Computed values

Within DFT-PBEsol, LiYbAg2Sb2 [P-3m1] is found to have a V/N of 21.3 A^3/atom.

Within DFT-r2SCAN, orthorhombic LuScMn2Ru2Ge4 [C222, orthorhombic] is found to have a V/N of 16.7 A^3/atom.

cubic intermetallic W6SnPb [Pm-3, cubic] (SL with (m, n) = (1, 1)) was studied in DFT-HSE06, where its V/N equals 16.8 A^3/atom.

orthorhombic intermetallic TaNbCo4 [Pmma, orthorhombic] (SL with (m, n) = (2, 2)) was studied in TM, where its V/N equals 12.3 A^3/atom.

Within rev-vdW-DF2, orthorhombic silicon diselenide [Ibam, orthorhombic] (remark: doubtful: it relaxed to a cell whose proportions differ from the given one's by over 8%) is found to have a V/N of 27.7 A^3/atom. When it is measured, the volume is 28.25 Å³/atom (diffraction).

rhombohedral intermetallic PtAuAg2 [R-3m, rhombohedral] (SL with (m, n) = (4, 4)) was studied in EAM (force field), where its V/N equals 16.0 A^3/atom.

Within PET-MAD-S 1.6 (machine-learned potential), hexagonal Al2AsP [P-6m2, hexagonal] (SL with (m, n) = (1, 1)) is found to have a V/N of 17.1 A^3/atom.

trigonal intermetallic TaTi [P-3m1, trigonal] (SL with (m, n) = (4, 4)) was studied in vdW-DF3-opt1, where its V/N equals 17.5 A^3/atom.

Within TM, tetragonal intermetallic HfPd2Cu [P4/mmm, tetragonal] is found to have a V/N of 15.2 A^3/atom.

LiNbO3-type MgTiO3 [R3c] was studied in rigid-ion Morse (force field), where its V/N equals 10.3 A^3/atom. Experimentally, MgTiO3 (R-3) has a volume of 10.26 Å³/atom (diffraction).

orthorhombic intermetallic ZrNbVMn [Pmma, orthorhombic] (SL with (m, n) = (2, 2)) was studied in MACE-MPA-0 (machine-learned potential), where its V/N equals 16.2 A^3/atom.

Within DFT-PBEsol, orthorhombic Mg2YSiGe [Cmme, orthorhombic] (SL with (m, n) = (2, 2)) is found to have a V/N of 20.2 A^3/atom.

Within DFT-HSE06, tetragonal ytterbium palladium platinum antimonide Yb2PdPtSb2 [P-4m2, tetragonal] (SL with (m, n) = (1, 1)) is found to have a V/N of 24.3 A^3/atom.

tetragonal rubidium potassium barium phosphide RbKBa2P2 [P-4m2, tetragonal] (SL with (m, n) = (2, 2)) was studied in PET-OMat-S (machine-learned potential), where its V/N equals 38.9 A^3/atom.

orthorhombic intermetallic NbPd2 [Immm, orthorhombic] was studied in WC, where its V/N equals 15.4 A^3/atom.

rhombohedral cesium scandium oxide CsScO2 [R-3m, rhombohedral] was studied in DFT-HSE06, where its V/N equals 16.0 A^3/atom.